| Crystal | Symmetry | System | expt. | Theory | Remark | Result |
|---|---|---|---|---|---|---|
| TlPbCsBr6 | P312 | - | - | r2SCAN+rVV10 | - | calculated minimum direct energy gap 1.892 eV |
| Ga4TeSeS2 | Pm | free-standing 2D crystal, 1 layer | - | HISS | - | calculated minimum direct energy gap 2.603 eV |
| CdMg5S6 (010) surface | C2/m | 11.1 Å film | - | HSE12 | - | calculated minimum direct energy gap 2.787 eV |
| Hg2SeTe (110) surface | Pmn2_1 | 4.0 Å film | - | DFT (PBEsol) | - | calculated minimum direct energy gap 1.829 eV |
| wolframite indium niobate | - | - | - | HSE03 | - | calculated minimum direct energy gap 4.773 eV |
| HfIn2Cl2Br4 (001) surface | C2/m | 17.9 Å film | - | HISS+SOC | - | calculated minimum direct energy gap 4.146 eV |
| Ta2Cr2O11 | R-3m | - | - | rVV10 | - | calculated minimum direct energy gap 1.827 eV |
| KHSe3 | P-1 | - | - | HSE06 hybrid DFT | - | calculated minimum direct energy gap 1.716 eV |
| scandium aluminate perovskite (100) surface | - | 5.2 Å film | - | HSE06 hybrid DFT | - | calculated minimum direct energy gap 4.598 eV |
| PbClI | P4/nmm | (100) surface, 14.2 Å film | - | HISS+SOC | - | calculated minimum direct energy gap 2.897 eV |
| InSc2N3 (001) surface | Cmcm | 4.5 Å film | - | DFT (PBEsol) | - | calculated minimum direct energy gap 1.538 eV |
| Ba3Se2Po (10-10) surface | P-3m1 | 4.1 Å film | - | HSE06 hybrid DFT | - | calculated minimum direct energy gap 1.834 eV |
| SnPbSTe (110) surface | P2_1/m | 11.0 Å film | - | HSE06 hybrid DFT | - | calculated minimum direct energy gap 1.395 eV |
| FrNa2P | Pmmn | - | - | HSE12s | - | calculated minimum direct energy gap 0.656 eV |
| MgCaGe (001) surface | P4/nmm | 14.6 Å film | - | DFT-LDA | doubtful: the gap is so narrow that the bands may be crossed or inverted | calculated minimum direct energy gap 0.058 eV |
| alpha-tellurium dioxide (101) surface | - | 12.2 Å film | bulk TeO2 (alpha-TeO2 (paratellurite), P41212): smallest direct gap 3.79 eV (powder, diffuse reflectance spectroscopy) | HISS | - | calculated minimum direct energy gap 4.320 eV |
| calcium hexafluorotitanate (010) surface | C2/m | 11.6 Å film | - | SCAN+rVV10 | - | calculated minimum direct energy gap 4.437 eV |
| CoNbGe (110) surface | F-43m | 18.0 Å film | - | HSE06 hybrid DFT | - | calculated minimum direct energy gap 0.349 eV |
| CrCu2S4 | P-42m | free-standing 2D crystal, 1 layer | - | HSE06 hybrid DFT | doubtful: the run may have ended in a false, metastable or unconverged electronic or spin state | calculated minimum direct energy gap 1.661 eV |
| ZnCa2O3 (010) surface | Immm | 14.0 Å film | - | HSE06 hybrid DFT | - | calculated minimum direct energy gap 3.988 eV |
| CoPTe | Pca2_1 | - | - | LAK | - | calculated minimum direct energy gap 0.930 eV |
| ZnCsAs | C2/m | - | - | HSE12s | - | calculated minimum direct energy gap 1.707 eV |
| AuLaSrSTe2 | Cmcm | - | - | HISS+SOC | - | calculated minimum direct energy gap 1.565 eV; harmonic mean of the directional hole effective masses 0.361 m_e |
| Ga5P3Sb2 | Imm2 | - | - | HSE06 hybrid DFT | - | calculated minimum direct energy gap 0.936 eV |